At the r2SCAN meta-GGA level, Ti4RuGe (space group No. 12) (remark: the magnetic order is undecided) shows a maximum on-site magnetic moment of 1.09 μB, a μ_0M_s of 0.06 T, a magnitude of the spin polarisation of the Fermi-level density of states of 1 % and a FM stabilisation energy against the most favourable competing order of -10 meV per magnetic atom.
According to r2SCAN+rVV10, Rb7Li5Cd3Mn2Fe2S14 (space group Cm) has a maximum on-site magnetic moment of 3.98 μB, a μ_0M_s of 0.00 T and a FM stabilisation energy against the most favourable competing order of -268 meV per magnetic atom.
At the r2SCAN+rVV10 level, HfTiSe3 (space group No. 162) shows a maximum on-site magnetic moment of 0.89 μB, a μ_0M_s of 0.00 T and a magnitude of the spin polarisation of the Fermi-level density of states of 0.00 %.
According to r2SCAN meta-GGA, Ti4CrFeC4H2 (space group No. 99) has a maximum on-site magnetic moment of 2.25 μB, a μ_0M_s of 0.00 T, a magnitude of the spin polarisation of the Fermi-level density of states of 0.00 % and a FM stabilisation energy against the most favourable competing order of -95 meV per magnetic atom.
According to r2SCAN+rVV10, K5Ti6Te12 (space group No. 1) (remark: the magnetic order is undecided) has a maximum on-site magnetic moment of 0.90 μB and a μ_0M_s of 0.07 T.
At the r2SCAN+rVV10 level, GeV3OS4 (space group P-1) shows a maximum on-site magnetic moment of 1.81 μB, a μ_0M_s of 0.00 T, a magnitude of the spin polarisation of the Fermi-level density of states of 0.00 % and a FM stabilisation energy against the most favourable competing order of -67 meV per magnetic atom.
In the lab, Fe3Sn (P63/mmc) shows an ordered moment of 2.2 μB (for Fe, saturation magnetisation) and a saturation magnetisation of 1.48 T (300 K). According to r2SCAN meta-GGA, Fe3Sn (space group Pm-3m) has a maximum on-site magnetic moment of 2.81 μB, a μ_0M_s of 1.65 T and a magnitude of the spin polarisation of the Fermi-level density of states of 14 %.
At the r2SCAN meta-GGA level, TlCrTe2 (space group No. 164) (remark: the magnetic order is undecided) shows a maximum on-site magnetic moment of 3.26 μB, a μ_0M_s of 0.30 T, a magnitude of the spin polarisation of the Fermi-level density of states of 72 % and a FM stabilisation energy against the most favourable competing order of 0.0 meV per magnetic atom.
As measured, LiCoPO4 (Pnma) has an ordered moment of 3.54 μB (for Co, at a low temperature, by neutron diffraction, on a single crystal) and a saturation moment per atom of 0.5143 μB (olivine, orthorhombic, along b, pulsed-field magnetization). At the HSE06 hybrid DFT level, LiCoPO4 (space group No. 62) shows a maximum on-site magnetic moment of 2.63 μB, a μ_0M_s of 0.00 T and a FM stabilisation energy against the most favourable competing order of -8 meV per magnetic atom.
According to r2SCAN+U+rVV10, Sn2VO6 (space group No. 38) (remark: the magnetic order is undecided) has a maximum on-site magnetic moment of 0.83 μB, a μ_0M_s of 0.11 T and a FM stabilisation energy against the most favourable competing order of 0.0 meV per magnetic atom.
At the r2SCAN meta-GGA level, CoRh2Be (space group P4/mmm) shows a maximum on-site magnetic moment of 2.33 μB, a μ_0M_s of 0.85 T, a magnitude of the spin polarisation of the Fermi-level density of states of 42 % and a FM stabilisation energy against the most favourable competing order of 21 meV per magnetic atom.
At the r2SCAN meta-GGA level, Ta2NbFe4Al (space group No. 123) shows a maximum on-site magnetic moment of 1.60 μB, a μ_0M_s of 0.00 T, a magnitude of the spin polarisation of the Fermi-level density of states of 0.00 % and a FM stabilisation energy against the most favourable competing order of -89 meV per magnetic atom.